Simulation summary

Compound & Symmetry & Case & Method & Calculated bandgap [eV] & observed \\
\hline
ZnAg$_2$SiSe$_4$(100) slab & I$\bar{4}$, No. 82 & 9.0 Å slab & PBE & 1.31 & - \\
wurtzite CdTe & P6$_3$mc, No. 186 & - & HSE06@PBE & 1.48 & CdTe (P63mc): band gap = 1.47 eV (film, UV-Vis absorption) \\
β-HgS(110) slab & - & 22.9 Å slab & HSE06 & 0.85 & HgS (F-43m): optical gap = 0.54 eV (film, absorption edge from transmission and reflection) \\
Nb$_2$HfSr$_3$O$_9$ & Cmmm, No. 65 & - & rSCAN & 0.00 & - \\
CuCl & P4$_2$/ncm, No. 138 & - & r²SCAN+rVV10 & 2.46 & CuCl (zincblende, F-43m): band gap = 3.4 eV \\
ordered YGaAl0.5In0.5N3 & P1 & - & r²SCAN+D3(BJ)-ATM & 2.64 & - \\
W3S5Te & Cm & sheet, 2 layers & HSE06@PBE & 1.51 & - \\
TiZrHf$_2$O$_8$ & Pm, No. 6 & - & PBEsol & 3.05 & - \\
Zn$_3$Cd$_2$S$_5$(11$\bar{2}$0) slab & R3m, No. 160 & 5.9 Å slab & AM05 & 2.53 & - \\
scrutinyite-type SnO$_2$(100) slab & - & 9.6 Å slab & PBE+rVV10L & 0.98 & SnO2 (Pbcn): band gap = 3.79 eV (film, (100) face, optical transmittance) \\
PbZrS2F2 & P4mm & sheet, 1 layer & HSE06@PBE & 2.84 & - \\
TiZrPbSrO$_6$ & I$\bar{4}$, No. 82 & - & HSE06 & 3.78 & - \\
CdAs$_2$O$_6$(11$\bar{2}$0) slab & P$\bar{3}$1m, No. 162 & 9.8 Å slab & PBEsol & 1.44 & - \\
HfSiO$_4$(110) slab & I4$_1$/amd, No. 141 & 9.3 Å slab & LDA & 4.50 & bulk HfSiO4 (amorphous): band gap = 6.0 eV \\
perovskite SnBaO$_3$ & - & - & HSE06@PBE & 2.09 & band gap = 3.17 eV (cubic perovskite, single crystal, 5 K, optical absorption) \\
Ni$_2$PtCo$_2$ & R3m, No. 160 & - & PBE & 0.00 & - \\
BaSr2Zr2SnO9 & Cmmm & - & r2SCAN & 4.35 & - \\
Cd$_2$SeS & P$\bar{4}$m2, No. 115 & - & PBEsol & 0.65 & - \\
hcp Al & P63/mmc & - & revPBE & 0.00 & Al (phase not stated): band gap = 0 eV (a metal, no gap) \\
Zn$_4$CdMgO$_6$ & Cm, No. 8 & - & HSE06@PBE & 2.29 & - \\
CuAu-ordered Ga$_2$AsP & - & - & LDA & 1.13 & Ga2AsP (alloy, F-43m): band gap = 2.0 eV (300 K) \\
alpha-cristobalite SiO$_2$(001) slab & P4$_1$2$_1$2, No. 92 & 10.3 Å slab & HSE06@PBE & 5.71 & bulk SiO2 (phase not stated): band gap = 8.6 eV \\
Bi$_3$SbSe$_2$Te$_4$ & Pm, No. 6 & two-dimensional (2D) nanosheet, 2-layer-thick film & HSE06@PBE & 0.75 & - \\
Ti3VO8 & C222 & - & LDA & 0.00 & - \\